Computed values

With vdW-DF3-opt2, we obtain for tetragonal HfScInAl (I4/mmm, No. 139) a computed band-gap energy of 0.00 eV. Calculations on rhombohedral Li4NCl (R-3m, No. 166) (+0.5% biaxial strain in the (0001) plane) with GLLB-SC yield a computed band-gap energy of 4.23 eV. Calculations on ScAlCO (P63mc) with SCAN yield a computed band-gap energy of 1.52 eV. In the lab, unstrained MnGe (P213) shows a band gap of 0 eV (a metal, no gap). Calculations on hexagonal manganese monogermanide (P6/mmm, No. 191) (on the lattice of MnSn) with PBEsol yield a computed band-gap energy of 0.00 eV. Calculations on InAl3As4 (Cm) with HISS yield a computed band-gap energy of 2.23 eV. Calculations on tetragonal WMoGa (I4mm, No. 107) (on the lattice of TaMoGa) with HSE12s+SOC yield a computed band-gap energy of 0.00 eV. With PBEsol, we obtain for monoclinic yttrium(III) selenide (C2/c, No. 15) a computed band-gap energy of 1.14 eV. Calculations on Cu2NiSiO4 (P2/m) with r2SCAN yield a computed band-gap energy of 1.66 eV. With r2SCAN, we obtain for cubic Mg4AgPt3Sb4 (P-43m, No. 215) a computed band-gap energy of 0.00 eV. Calculations on rhombohedral Y2GaC (R-3m, No. 166) with optB86b-vdW yield a computed band-gap energy of 0.00 eV. With AM05, we obtain for cubic NaKTe (F-43m, No. 216) a computed band-gap energy of 2.18 eV. With r2SCAN, we obtain for trigonal GaBNAs (P3m1, No. 156) a computed band-gap energy of 0.00 eV.